First-principles data

According to HSE06, tetragonal GaNi₅P (P4/mmm, #123) (biaxially strained by +1.6% in the (100) plane, cell otherwise fixed) has a calculated bandgap energy of 0.00 eV.
At the r²SCAN+rVV10 level, monoclinic Se₆TeTi₂ (C2/m, #12) shows a formation energy of -0.85 eV per atom.
At the LDA level, gray arsenic (R3̄m, #166) (under biaxial strain of +1.2% in the (0001) plane) shows a lowest optical phonon frequency at Γ (imaginary shown as negative) of 152.1 cm⁻¹.
According to r2SCAN, rhombohedral Cr₆Ta₇ (R3̄m, #166) has a length of lattice vector a of 4.927 Å, a lattice parameter c of 28.04 Å, a mass density of 13.34 g cm⁻³ and a mean distance to the closest neighbouring atom of 2.590 Å.
According to PBEsol, tetragonal AgAlSc₄Se₈ (P4̄2m, #111) has a Debye temperature from elastic constants of 113.0 K.
According to r2SCAN, Mo3Ge (P63/mmc) has a formation energy of 0.03 eV per atom. In the lab, Mo3Ge (Pm-3n) shows a formation enthalpy of -21 kJ/mol.
According to r²SCAN-L, L12 FePd3 (Pm-3m) has a calculated bandgap energy of 0.00 eV. Experiment gives it a band gap of 0 eV (a metal, no gap).
At the PBEsol level, orthorhombic Au₃BrI₂ (Imm2, #44) (remark: without LO-TO splitting) shows a highest-frequency Γ mode without LO–TO splitting of 210 cm⁻¹.
According to AM05, In3AlP2Sb2 (Amm2) (remark: doubtful: it includes the strain energy of another functional's geometry) has an energy relative to the ordered Fmm2 structure of 2.609 meV atom⁻¹.
At the vdW-DF-C09 level, Ir2AgZn5 (I4/mmm) shows a calculated bandgap energy of 0.00 eV.
At the PBEsol level, monoclinic GeSn₃W₂ (Cm, #8) shows an electronic density of states near the Fermi level (within about 0.2 eV) of 0.310 states/eV per atom.
At the HSE06 level, rhombohedral FeO₆Pb₂Zn (R3, #146) (-1.5% uniaxial deformation along [0001]) shows a net magnetic moment μ of 0.40 μB per atom.
According to optB88-vdW, hexagonal close-packed tantalum has a V/N of 18.7 Å³/atom. Experiment gives Ta (P-421m) a volume of 18.44 Å³/atom (295 K, diffraction).
At the rVV10 level, triclinic C₅H₁₀N₁₀O₂ (P1̄, #2) (at 2 gigapascals) shows a calculated bandgap energy of 2.95 eV.
According to DSH, tetragonal AgBaGeNaS₄ (I4̄, #82) (lattice fixed to that of NaBaAgSnS₄) has a calculated bandgap energy of 3.25 eV.
According to r2SCAN, hexagonal barium digermanide (BaGe₂) (P6/mmm, #191) (remark: doubtful) has an average vF of 5.113 10⁵ m/s.
At the r2SCAN level, rhombohedral Co₆Nb₇ (R3̄m, #166) (-1% uniaxial deformation along [11̄00]) shows an electronic density of states near the Fermi level (within about 0.4 eV) of 1.011 states/eV per atom, a strain energy per atom of 1.579 meV atom⁻¹ and a σ (uniaxial, tension positive) of -3.140 GPa.
At the PET-OMat-S (machine-learned potential) level, tetragonal Ga₂Mn (I4/mmm, #139) shows a C11 of 115.8 GPa, a C12 of 158.4 GPa, a C13 of 101.4 GPa, a C33 of 174.7 GPa and a C44 of 92.85 GPa.
At the PET-OMat-S (machine-learned potential) level, NiCo4Pd (P3m1) (remark: without LO-TO splitting) shows a highest-frequency Γ mode without LO–TO splitting of 281 cm⁻¹.
According to HSE06, monoclinic Ni₂Si₂Zn (C2/m, #12) has a V/N of 13.6 Å³/atom.
At the vdW-DF3-opt2 level, trigonal AgAuPd₂Sn₄ (P3̄m1, #164) (+1.5% uniaxial deformation along [0001]) shows an electronic density of states near the Fermi level (within about 0.2 eV) of 0.366 states/eV per atom.
According to RPA@r²SCAN, orthorhombic O₄RuW (Cmmm, #65) has a formation energy of -1.57 eV per atom.
At the r2SCAN level, orthorhombic FeNbTa (Fmmm, #69) shows a formation energy of 0.08 eV per atom.
At the WC level, CrIr2Co (Pmmn) shows an electronic density of states near the Fermi level (within about 0.2 eV) of 0.926 states/eV per atom.